Calculations on Ge2BiSb3Se8 (Cm, no. 8) with GLLB-SC yield a hole effective mass mh* harmonically averaged over directions of 0.310 m_e.
With rev-vdW-DF2, we obtain for SnZnO2 (Aem2) a density of 6.124 g/cm^3, a mean nearest-neighbor separation of 1.995 Å, a lattice parameter a of 9.730 Å, a lattice parameter b of 4.675 Å, a c of 5.153 Å and a mean distance between the zinc site and the 2 closest atoms of 1.947 Å.
With PBEsol, we obtain for 3C-Ag a D(E) averaged from about 0.2 eV below to about 0.2 eV above EF of 0.259 states/eV per atom, a ⟨vF⟩ of 14.50 10⁵ m/s, a G_Hill of 33.25 GPa, a Young's modulus (Voigt–Reuss–Hill average) of 90.81 GPa, a second-order elastic constant C11 of 133.1 GPa and a second-order elastic constant C12 of 102.4 GPa. When Ag (Fm-3m) is measured, the shear modulus is 30.3 GPa (fcc), the Young's modulus is 81 GPa, the C11 is 120 GPa (fcc, single crystal, 298 K) and the C12 is 93 GPa (single crystal, 300 K).
With TPSS, we obtain for HfZr2O6 (I4/mmm, no. 139) (at 12 GPa) a calculated lowest direct bandgap of 3.926 eV.
With PBE, we obtain for Mo2Ir (Fm-3m, no. 225) a cell volume per atom of 18.2 Å3/atom.
Calculations on Ta2Nb5C7 (C2/m, no. 12) with PBE yield a D(E) averaged from about 0.4 eV below to about 0.4 eV above EF of 0.352 states/eV per atom.
Calculations on a freestanding sheet of GaS with WC yield a conduction band minimum below the vacuum level of 3.56 eV.
Calculations on Pd2TeSeS2 (Pc, no. 7) (+3.6% uniaxial strain along [001]) with r2SCAN (remark: doubtful) yield a c of 8.614 Å.
With HSE06, we obtain for ordered In0.5Ga0.5Te (P-3m1, no. 164) a calculated lowest direct bandgap of 0.815 eV.
Calculations on CdMn2ZnTe4 (R3m, no. 160) with PW91 yield a calculated band gap of 0.48 eV.
With PET-OMat-S (machine-learned potential), we obtain for rock-salt ScN (Fm-3m) (+3% biaxial strain in the (001) plane) (remark: without LO-TO splitting) a highest phonon wavenumber at q = 0 (without LO–TO splitting) of 335 cm^-1. In experiments on ScN (Fm-3m), the highest zone-centre phonon is 340.7 cm⁻¹ (film, spectroscopic ellipsometry).
With PBEsol, we obtain for Hf2MoWFe8 (P3m1, no. 156) (remark: doubtful) a lattice parameter a of 4.705 Å, a c of 7.789 Å, a density of 12.05 g/cm^3 and a mean nearest-neighbor separation of 2.459 Å.